Cd2Pb4SeTe5 (P3m1)
functional: LDA
remark: doubtful: it includes the strain energy of another functional's geometry
heat of formation: -0.33 eV/atom

Zn4Be2S2TeSe3 (C2)
functional: vdW-DF3-opt1
direction-averaged hole mass m_h (harmonic mean): 0.309 mₑ

Al3Cu3SeS5 (P31m)
functional: PBEsol
heat of formation: -0.67 eV/atom

SrBaB2Se5 (P1)
functional: r²SCAN
volume: 30.6 Å3/atom

MnSr2O3 (Immm), ε_[010] = -1%, uniaxial
functional: PBEsol+SOC
net spin moment: 0.56 μB per atom

BiZn4CsAs2 (P4/mmm), ε_[001] = -1%, uniaxial
functional: r²SCAN
remark: without LO-TO splitting
top zone-centre optical mode: 216 cm⁻¹

SnHgAg2S4 (I-42m)
functional: HSE06
volume: 24.9 Å3/atom

TiMoN2 (Amm2)
functional: PET-OMat-S (machine-learned potential)
volume: 9.9 Å3/atom

Sn2GeSi6C (Cm)
functional: HSE06
heat of formation: 0.32 eV/atom

Ta3AsP2 (P-6m2)
functional: LDA
volume: 15.7 Å3/atom

L12 SnPd3
functional: PET-OMAD-S (machine-learned potential)
incompressibility: 169 GPa

Zr3Sb2O3 (Cmcm)
functional: PBEsol
volume: 20.3 Å3/atom

BeMgSe2 (Cm)
functional: HSE06
calculated bandgap energy: 3.75 eV

Hf2TaNbC4 (I4/mmm)
functional: PBEsol
ρ(300 K): 17.6 uOhm cm

Si2CGe (P6_3mc), ε_biax = -2.25% in the (0001) plane
functional: PET-OMAD-S (machine-learned potential)
strain energy: 8.976 meV per atom
half-trace of the in-plane stress tensor (compression negative): -4.191 GPa

Au2BaP4 (I4/mmm)
functional: PBEsol
average DOS within approximately ±0.2 eV of the Fermi level: 0.387 states/eV per atom
arithmetic mean of the Voigt and Reuss shear moduli: 12.07 GPa
isotropic Young's modulus in the Voigt–Reuss–Hill (VRH) scheme: 34.59 GPa
elastic tensor component C11: 139.7 GPa
elastic tensor component C12: 38.61 GPa
elastic tensor component C13: 78.08 GPa

Cu3Ag (Pmmm)
functional: PBEsol
heat of formation: 0.08 eV/atom

TaSi2 (Cmcm), with the lattice vectors of ZrSi2
functional: r²SCAN
average DOS within approximately ±0.2 eV of the Fermi level: 0.407 states/eV per atom

NbLa2NaO6 (R3)
functional: DD-PBE0
calculated bandgap energy: 5.88 eV

K3Cs3Br2ClI3 (Cm)
functional: r²SCAN+D4
remark: doubtful: it includes the strain energy of another functional's geometry
alloy formation enthalpy from the R3m parent compounds CsKBrI and CsKClI: 1.093 meV per atom

SnZr (P4/mmm)
functional: BEEF-vdW
remark: doubtful
average band velocity magnitude at E_F: 4.656 10⁵ m/s

Ba2MgInZn2Ga4 (C222), -1.5% biaxial strain in the (001) plane
functional: HSE06
calculated bandgap energy: 0.00 eV

NaNCO (Cmcm)
functional: r²SCAN+D3(BJ)
ρ_calc: 1.950 g cm⁻³
⟨d_NN⟩: 1.514 angstrom
lattice parameter b: 10.67 angstrom

Heusler SnPd2Sc (Fm-3m), +3% strain along [001], no Poisson relaxation
functional: PBEsol+SOC
average DOS within approximately ±0.2 eV of the Fermi level: 0.504 states/eV per atom
average band velocity magnitude at E_F: 4.806 10⁵ m/s

ordered Zn0.75Cd0.25S (P-43m)
functional: PET-OMat-S (machine-learned potential)
heat of formation: -0.76 eV/atom

Ga3In2NAs4 (R3m), ε_biax = +3% in the (0001) plane
functional: HSE06
strain energy: 19.86 meV per atom
half-trace of the in-plane stress tensor (compression negative): 4.444 GPa

HfW3Se7Te (P3m1)
functional: r²SCAN+D3(BJ)
ρ_calc: 8.828 g cm⁻³
⟨d_NN⟩: 2.581 angstrom
lattice parameter a: 3.415 angstrom
c: 26.27 angstrom
average distance from the Hf site to its 6 nearest neighbors: 2.621 angstrom

Cd4S3Te (Cmmm)
functional: r²SCAN
calculated bandgap energy: 0.00 eV

HfSiO4 (I-4m2)
functional: PBEsol
lowest optical phonon frequency at Γ (imaginary shown as negative): 54.65 cm⁻¹

MgCaSe2 (R3m)
functional: r²SCANh
remark: doubtful: it includes the strain energy of another functional's geometry
total energy with respect to the R-3m structure: 82.65 meV per atom

YGe2 (I4/mmm)
functional: PBEsol
volume: 22.2 Å3/atom

CuO (P4_2/mmc)
functional: PBEsol
volume: 10.7 Å3/atom
measured: CuO (C2/c): volume 10.13 Å³/atom (diffraction)